DFT results

Crystal, Space group, System, Method, Remark, Result, experimental value
RbSbO2, C2/c, -, GGA-PBEsol, -, theoretical band gap 2.12 eV, -
NbCrN, P4/nmm, uniaxial strain ε = -1% along [001], MACE-MPA-0 (machine-learned potential), without LO-TO splitting, highest zone-center phonon 521 cm⁻¹, -
ordered Sc0.25In0.5Ga0.25N, C2/m, "biaxial ε_∥ = +1.5%, (010) plane", HSE06 hybrid DFT, -, theoretical band gap 1.80 eV, -
KYS2, R-3m, +1% biaxial strain in the (11-20) plane, r2SCAN+D3(BJ)-ATM, without LO-TO splitting, highest zone-center phonon 275 cm⁻¹, -
Mg3ZnGe2O8, P-3m1, -, SCAN+rVV10, -, hole mass (harmonic mean over directions) 1.482 m_e, -
WMoSiGe3, Amm2, -, GGA-PBEsol, -, phonon-limited resistivity at 300 K 23.2 μΩ cm, -
zircon-type calcium chromate(VI), -, -, PET-OMAD-S (machine-learned potential), -, bulk modulus 75 GPa, "bulk modulus = 103.7 GPa (powder, energy-dispersive X-ray diffraction in a diamond anvil cell)"
Rb2ScGaBr6, R-3, -, GGA-PBEsol, -, volume 33.3 Å³ per atom, -
TaWCu2, Pm, -, PET-OMat-S (machine-learned potential), -, lowest optical phonon at the zone centre (negative if imaginary) 69.05 cm⁻¹, -
In3BP3As, R3m, -, r2SCAN meta-GGA, -, formation energy -0.05 eV per atom, -
AlB3N3As, Pm, -, GGA-PBEsol, -, volume 10.0 Å³ per atom, -
C49 hafnium digermanide, -, "biaxial ε_∥ = -1.5%, (010) plane", MACE-MPA-0 (machine-learned potential), -, lowest optical phonon at the zone centre (negative if imaginary) 76.02 cm⁻¹, -
YLuV2O8, I-4, on the lattice of LuInV2O8, HSE06 hybrid DFT, -, lowest optical phonon at the zone centre (negative if imaginary) 133.8 cm⁻¹, -
Hg2AsI2, P-1, P = 4 GPa, r2SCAN+D3(BJ), -, lowest optical phonon at the zone centre (negative if imaginary) 29.94 cm⁻¹, -
Sc2Pd2Zn, Immm, using the Sc2Ni2Zn cell parameters, r2SCAN meta-GGA, -, phonon-limited resistivity at 300 K 22.6 μΩ cm, -
FeCuN, P4/nmm, P = 12 GPa, SevenNet-l3i5 (machine-learned potential), -, lowest optical phonon at the zone centre (negative if imaginary) 68.22 cm⁻¹, -
Ti6AgAl, P-6m2, -, MS1, -, theoretical band gap 0.00 eV, -
CdHg2ZnTe4, P-4m2, "+2% biaxial strain in the (110) plane, other dimensions held", PET-OMat-S (machine-learned potential), -, lowest optical phonon at the zone centre (negative if imaginary) 24.86 cm⁻¹, -
silver diphosphide (AgP2), P2_1/c, +2% biaxial (100) strain at constant perpendicular cell length, DSH, -, theoretical smallest direct gap 1.355 eV, -
Li2MgCl4, Cmmm, -, WC, -, volume 19.4 Å³ per atom, -
CrRh5, Cmmm, -, r2SCAN meta-GGA, -, volume 13.6 Å³ per atom, -
La3ScS, Pm-3m, -, GGA-PBEsol, -, longitudinal speed of sound in a polycrystal 4.165 km/s; transverse speed of sound in a polycrystal 2.299 km/s; elastic Debye temperature 238.0 K, -
Al2NP, Cm, "-3% uniaxial strain along [100], other dimensions held", r2SCAN meta-GGA, -, "energy relative to the unstrained cell 11.64 meV/atom; uniaxial stress, positive in tension -8.485 GPa", -
YAlSn, P-6m2, -, DFT-LDA, -, density of states within about 0.2 eV of the Fermi level 0.180 states/eV per atom; mean Fermi velocity 4.522 10⁵ m/s, -
ZnPb3Te4, R3m, -, HSE06 hybrid DFT, -, electron effective mass 0.44 electron masses, -
Ta2NbCo6Ga3, Immm, -, DFT-LDA, -, density of states within about 0.4 eV of the Fermi level 0.748 states/eV per atom; spin polarisation near the Fermi level -7.33 %; largest spin moment on one atom 0.830 μB, -
ordered Hf0.5Ti0.5Al, P4/mmm, shear strain of +3% between the [001] and [110] directions, WC+SOC, -, density of states within about 0.2 eV of the Fermi level 0.840 states/eV per atom; mean Fermi velocity 3.924 10⁵ m/s, -
Ba3SeTe2, Immm, -, r2SCAN meta-GGA, -, volume 41.6 Å³ per atom, -
In2Al5P3Sb4, R3m, -, r2SCAN50, -, theoretical smallest direct gap 2.661 eV, -
lutetium nickel borocarbide (LuNi2B2C), I4/mmm, "+1.5% strain along the [001] axis, no transverse cell relaxation", r2SCAN meta-GGA, -, "resistivity times mean free path, ρλ (along c) 9.299 10⁻¹⁶ Ω m²; energy relative to the unstrained cell 2.446 meV/atom; uniaxial stress, positive in tension 5.191 GPa", -
Zr2NbMoN4, Pmm2, -, r2SCAN+rVV10, -, formation energy -1.42 eV per atom, -
Li4HfPtO6, C2, -, SevenNet-l3i5 (machine-learned potential), -, bulk modulus 86 GPa, -